GeSiCSn (P3m1), +1.2% strain applied along the [0001] axis
functional: DFT (LDA)
average DOS within approximately ±0.2 eV of the Fermi level: 0.076 states/eV per atom

Al<sub>2</sub>SeS, sheet
functional: DFT-PBE
avg. NN distance r<sub>NN</sub>: 2.378 angstrom
out-of-plane distance between the outermost atoms: 5.051 angstrom
unit-cell parameter a: 3.681 angstrom
lattice constant b: 19.10 angstrom
mean bond length between the Al site and its 4 nearest neighbours: 2.450 angstrom

CaCdAlSi2 (P3m1)
functional: PW91
average DOS within approximately ±0.2 eV of the Fermi level: 0.388 states/eV per atom

FeB-type titanium monosilicide (Pnma), at 2.5 GPa
functional: DFT (LDA)
calculated band-gap energy: 0.0 eV
lab value: TiSi (Pnma) at ambient pressure: band gap = 0 eV (metallic, no gap)

TiSi<sub>3</sub>O<sub>8</sub> (P-4m2), -1% strain applied along the [001] axis
functional: DFT-PBEsol
volume per atom: 19 Å3/atom

LaScO3 (P3m1)
functional: DFT-PBE
remark: without LO-TO splitting
highest-frequency Γ mode without LO–TO splitting: 566 cm⁻¹

W2SSe3 (P-6m2), -2% uniaxial strain along [11-20]
functional: DFT (LDA)
E<sub>strain</sub>: 5.266 meV per atom
uniaxial stress (tension positive): -4.662 GPa

ZrNbN<sub>2</sub> (P4/mmm), -4.5% biaxial strain parallel to (001), zero out-of-plane strain
functional: DFT-r2SCAN
average DOS within approximately ±0.2 eV of the Fermi level: 0.343 states/eV per atom
average Fermi velocity: 9.902 10⁵ m/s

Mg2HfO4 (Imma)
functional: PBE0
calculated band-gap energy: 6.7 eV

MgZn3O4 (Cm), +1% uniaxial strain along [001], other dimensions held
functional: HSE06@PBE
calculated band-gap energy: 3.1 eV
lab value: Mg0.25Zn0.75O (alloy, wurtzite, P63mc): band gap = 3.8 eV (film, 300 K, optical absorption)

WVSi2 (Pmm2), +1.2% biaxial strain in the (010) plane
functional: r2SCAN+rVV10
average DOS within approximately ±0.2 eV of the Fermi level: 0.512 states/eV per atom
average Fermi velocity: 3.986 10⁵ m/s
E<sub>strain</sub>: 1.475 meV per atom
average in-plane stress (σ<sub>xx</sub> + σ<sub>yy</sub>)/2 (tensile > 0): 1.338 GPa

InAl<sub>4</sub>P<sub>5</sub> (R3m), +1% strain applied along the [0001] axis
functional: DFT-PBE
harmonic mean of the directional hole effective masses: 0.382 m_e